DFT (LDA) predicts that beta-LiAl (Fd-3m) has a minimum optical phonon frequency ω_min at the Γ point (imaginary modes negative) of 284.8 cm-1.
PET-OMat-S (machine-learned potential) gives TiMoN2 (P-6m2) an E_form of -0.99 eV per atom.
As measured, LaCl3 (P63/m) has a formation enthalpy of -1072 kJ/mol (298.15 K, calorimetric data assessed by Cordfunke and Konings). rSCAN predicts that hexagonal LaCl3 (P63/m) (remark: doubtful: it includes the strain energy of another functional's geometry) has an E_form of -2.77 eV per atom.
DFT (r2SCAN) predicts that PbSiGe2 (P-4m2) (-1% equibiaxial strain in (001)) has a near-Fermi-level density of states (DOS, window half-width ≈ 0.2 eV) of 0.064 states/eV per atom, a strain energy E_s of 1.842 meV/atom and a mean in-plane normal stress in the tension-positive convention of -1.048 GPa.
DFT (r2SCAN) predicts that CsFeMo2O8 (P-3m1) has a cell volume per atom of 18.9 Å3/atom.
DFT-PBEsol predicts that CoAu2Cu (C2/m) (-1% equibiaxial strain in (100)) has a total magnetic moment per atom of 0.42 μ_B/atom.
DFT-PBEsol gives LaYH6O6 (P-6) (-2.4% biaxial strain in the (0001) plane) a conduction-band effective mass of 0.54 m0.
Measurements on unstrained Cs2PtCl6 (Fm-3m) find a highest zone-centre phonon of 338.9 cm⁻¹ (low-temperature Raman). DFT-PBEsol predicts that vacancy-ordered double perovskite Cs2PtCl6 (Fm-3m) (+0.5% [111] uniaxial strain) (remark: without LO-TO splitting) has a maximum zone-center phonon frequency (no LO-TO splitting) of 334 cm-1.
In the lab, Bi2Te3 (R-3m) shows a bulk modulus of 32.5 GPa (alpha, rhombohedral tetradymite). PBE+D3(BJ) gives Bi2Te3 (R-3m) a compression modulus of 37 GPa.
DFT (r2SCAN) predicts that ZrTi2Nb2N5 (R3m) (-1.2% [0001] uniaxial strain) has a unit cell dimension a of 3.101 Å, a length of lattice vector c of 37.76 Å, a D_calc of 7.016 g/cc, an average nearest-neighbour interatomic distance of 2.174 Å, a minimum distance from Zr to its nearest neighbors of 2.247 Å and a maximum first-shell bond length around zirconium of 2.249 Å.
MACE-MPA-0 (machine-learned potential) predicts that La3Ti2FeO9 (P4/mmm) (remark: without LO-TO splitting) has a maximum zone-center phonon frequency (no LO-TO splitting) of 599 cm-1.
DFT-PBEsol predicts that ordered RbTa0.5Nb0.5O3 (Pm) (lattice fixed to that of K2TaNbO6) (remark: doubtful) has a directional harmonic mean hole mass ⟨1/m_h*⟩⁻¹ of 1.446 m0.
DFT (r2SCAN) predicts that SnSi2 (Cm) has an E_form of 0.15 eV per atom.
DFT-PBEsol predicts that Ba3Hf3Al2 (P-4m2) (at 6 gigapascals) has a ΔV/V of -11.67 %.
DFT-PBE predicts that an isolated sheet of ordered W0.5Mo0.5O3 (-1.2% in-plane biaxial strain) has an average nearest-neighbour interatomic distance of 1.795 Å, a thickness d from the bottommost to the topmost atom of 6.580 Å and a maximum first-shell bond length around tungsten of 1.928 Å.
DFT-PBEsol gives an isolated sheet of SnCdBi4Te8 a computed VBM–CBM gap of 0.22 eV.
Experiment gives Cs2HfCl6 (Fm-3m) an optical gap of 5.6 eV (powder, photoluminescence excitation maximum of the intrinsic 375 nm emission). DFT (r2SCAN) predicts that vacancy-ordered double perovskite Cs2HfCl6 has a computed VBM–CBM gap of 4.66 eV.
vdW-DF2 predicts that Ga2Al2SnO8 (C2/m) (+1% equibiaxial strain in (001)) has a conduction-band effective mass of 0.32 m0.
DFT (LDA) predicts that BaFe2TiO6 (R3) has a total magnetic moment per atom of 0.00 μ_B/atom.
In experiments on unstrained KInTe2 (I4/mcm), a = 8.52, c = 7.39 Å. DFT-PBE predicts that KInTe2 (I4/mcm) (+3% equibiaxial strain in (110)) has a unit cell dimension a of 8.891 Å, a length of lattice vector c of 7.672 Å, a D_calc of 4.486 g/cc, an average nearest-neighbour interatomic distance of 3.099 Å, a minimum distance from K to its nearest neighbors of 3.774 Å and a maximum first-shell bond length around potassium of 3.858 Å.
HSE06@PBE gives Mg2CdZnSe4 (Pm) a computed lowest direct band-gap energy E_dir of 2.378 eV.
DFT-PBEsol predicts that La2MnTiO6 (P4/mmm) has a near-Fermi-level density of states (DOS, window half-width ≈ 0.2 eV) of 0.311 states/eV per atom and a spin polarisation of the electronic states near the Fermi level of -41.34 %.
PET-MAD-S 1.6 (machine-learned potential) gives Nb3AsP2 (Cm) (Cm site ordering, fraction of unlike pairs = 25%) an E_form of -1.00 eV per atom.
PET-OMat-S (machine-learned potential) predicts that alpha-Ti3C2Si (+1% uniaxial deformation along [1-100], cell otherwise fixed) has a strain energy E_s of 1.248 meV/atom and a σ_uniaxial (tensile > 0) of 3.252 GPa.